formula, symmetry, case, functional, remark, cell volume per atom [Å³/atom], measured
CuNiPdSn, F-43m, at p = 5 GPa, SCAN, -, 13.8, -
Ge₆Mg₆Mn₁₆Si, Fm-3m, -, DFT (PBE), -, 14.6, -
ordered CdSe₀.₂₅Te₀.₇₅, P3m1, "(0001) biaxial strain, ε = +2%", r2SCAN meta-GGA, -, 34.4, -
Sc4YAlN6, C2/m, -, DFT (PBE), -, 11.6, -
Co₇Ge₆Ti₄, Im-3m, at p = 1.5 GPa, r2SCAN meta-GGA, -, 12.8, -
Co2NBr, P3m1, -, DFT (PBEsol), doubtful, 13.5, -
Co₂Fe₃Mn, P-3m1, "(0001) biaxial strain, ε = +0.5%", PET-OMat-S (machine-learned potential), -, 11.3, -
Mg₃NZn, Pm-3m, -, BLYP, -, 16.1, -
ordered Si₀.₅Ge₀.₅, Pm, +1.6% strain applied along the [010] axis, Tersoff (force field), -, 21.5, -
S₄Se₄Sn₃Ti, C2/m, "(010) biaxial strain, ε = +3%", SevenNet-l3i5 (machine-learned potential), -, 26.4, -
C₅NbTa₂Ti₂, R3m, "(10-10) biaxial strain, ε = +1%", DFT (PBE), -, 11.0, -
α-Sn, Fd-3m, -1% biaxial strain in the (001) plane, GFN1-xTB (tight binding), -, 34.2, unstrained Sn (Fd-3m): volume 34.19 Å³/atom (diffraction)
ordered Cd₀.₅Zn₀.₅SnO₃, R3, -, PBE+D3, -, 12.7, -
Ni4GeSi3, Pm, -0.8% biaxial strain in the (001) plane, GFN1-xTB (tight binding), doubtful: it relaxed to a cell whose proportions differ from the given one's by over 8%, 13.7, -
Al₂BaO₆Zr, P4/mmm, -, DFT (PBEsol), -, 10.5, -
As₃Ga₄N, Cmmm, at p = 4 GPa, DFT (PBE), -, 16.5, -
ordered InP₀.₅As₀.₅, P-4m2, -, DFT (PBE), -, 28.0, -
Mn3O4, I41/amd, -, DFT (PBEsol), not the ground state, 11.1, volume 11.21 Å³/atom (diffraction)
S₅Sn₃Zn₂, I4/mmm, -, r2SCAN meta-GGA, -, 22.3, -
Ca3In2Bi4, Pnnm, -, SevenNet-0 (machine-learned potential), -, 33.0, -
Ce2Zn17, R-3m, -, DFT (PBE), -, 16.5, volume 16.68 Å³/atom (diffraction)
rhombohedral KNbO₃, R3m, -, SevenNet-l3i5 (machine-learned potential), -, 13.7, KNbO3 (P4mm): volume 12.98 Å³/atom (diffraction)
LaO₃Y, P3m1, at p = 10 GPa, CHGNet 0.3.0+D3(BJ) (machine-learned potential), -, 13.9, -
CaHf₂O₇Sr₂, I4mm, at p = 1.5 GPa, PET-MAD-S 1.6 (machine-learned potential), -, 14.2, -